Q: What does HSE06, with the vacuum from r2SCAN+rVV10 give for the (010) facet of Rb2UO2Cl4·2H2O [P-1]?
A: The electron affinity χ of the lowest-energy surface calculated with HSE06 is 3.84 eV.

Q: What does an estimate of Ce³⁺'s light (PBEsol ΔSCF and a learned potential's force constants) give for GdKO4Si [Pnma]?
A: The estimated Stokes shift of the Ce³⁺ emission is 0.46 eV and the est. emission FWHM per band (Ce³⁺ doublet, 300 K) is 285 meV.

Task: estimate the DFT-r2SCAN result for NaOH·H2O [P21/c].
Answer: total magnetic moment per atom 0.00 μB/atom

Task: estimate the DFT-r2SCAN result for Cr2HfInK2Se8 [C2] (remark: the magnetic order is undecided).
Answer: total magnetic moment per atom 0.39 μB/atom

Task: estimate the r2SCAN+rVV10 result for GeN4P2 [Pna21].
Answer: formation energy from the elements -0.45 eV/atom

Task: estimate the DFT-r2SCAN result for the (10-14) surface of Ba2YBiO6 [R-3].
Answer: E_surf 1.15 J m-2

Task: estimate the DFT-r2SCAN result for the (010) facet of intermetallic Ti2CoBeAl2 [Cmcm].
Answer: E_surf 2.01 J m-2

Task: estimate the DFT-HSE06 result for barium aluminum telluride (BaAl2Te4) [Fddd].
Answer: theoretical electronic band gap 2.43 eV

Task: estimate the r2SCAN+rVV10 result for the (10-1) facet of F7Ge2NbO [Pc].
Answer: E_surf 0.27 J m-2

Q: What does DFT-r2SCAN give for vanadium manganese silicide (V3Mn5Si16) [P21/m]?
A: The theoretical density is 5.17 g/cm3, the formation energy with respect to competing phases is 36 meV atom⁻¹, the cohesive energy (E_coh) is 4.65 eV/atom and the D(EF) is 0.14 per eV per atom.

Task: estimate the r2SCAN+U result for copper rhodium oxide (CuRhO2) [P63/mmc].
Answer: bulk modulus B0 180 GPa

Q: What does DFT-r2SCAN give for praseodymium nickel antimonide (Pr3Ni3Sb4) [I-43d]?
A: The G is 35 GPa and the Young's modulus (Y) is 91 GPa.

Q: What does DFT-r2SCAN give for intermetallic Ni4Ga4Sn [P4/nmm]?
A: The theoretical electronic band gap is 0.00 eV.

Q: What does optB86b-vdW give for Ga2TeS [Pnnm]?
A: The theoretical density is 4.74 g/cm3 and the formation energy with respect to competing phases is 35 meV atom⁻¹.

Task: estimate the DFT-r2SCAN result for the (001) surface of Zn3GeAs2S2 [P-4m2].
Answer: E_surf 0.68 J m-2

Task: estimate the DFT-r2SCAN result for LaPb7 [P4/mmm].
Answer: bulk modulus B0 48 GPa